CrNbS2Se2 (P2/m) was studied in vdW-DF, where its computed VBM–CBM gap equals 0.00 eV. hexagonal SrCuSb (11-20) (P63/mmc, hexagonal) (6.7 Å thin film) was studied in DFT (r2SCAN), where its computed VBM–CBM gap equals 0.58 eV. B1 table salt (001) (8.4 Å thin film) was studied in DFT (LDA), where its computed VBM–CBM gap equals 4.86 eV. When bulk NaCl (rock salt, Fm-3m) is measured, the band gap is 8.75 eV (mostly low-temperature values). orthorhombic Sn3ZnO4 (Pmm2, orthorhombic) was studied in HSE06@PBE, where its computed VBM–CBM gap equals 0.98 eV. A (001) slab of orthorhombic cobalt monophosphide (CoP) (Pnma, orthorhombic) (13.7 Å thin film) was studied in revPBE, where its computed VBM–CBM gap equals 0.00 eV. A (110) slab of monoclinic zirconium titanate (ZrTiO4) (C2/m, monoclinic) (10.9 Å thin film) was studied in DFT (PBEsol), where its computed VBM–CBM gap equals 3.21 eV. In experiments on bulk ZrTiO4 (alloy, Pbcn), the band gap is 3.65 eV (diffuse reflectance at room temperature). tetragonal Ga2AlAs3 (100) (I-4m2, tetragonal) (6.1 Å thin film) was studied in HSEsol, where its computed VBM–CBM gap equals 0.91 eV. tetragonal chromium monoboride (110) (6.1 Å thin film) was studied in DFT (LDA), where its computed VBM–CBM gap equals 0.00 eV. Measurements on bulk CrB (orthorhombic, Bf type, Cmcm) find a band gap of 0 eV (metallic, no gap).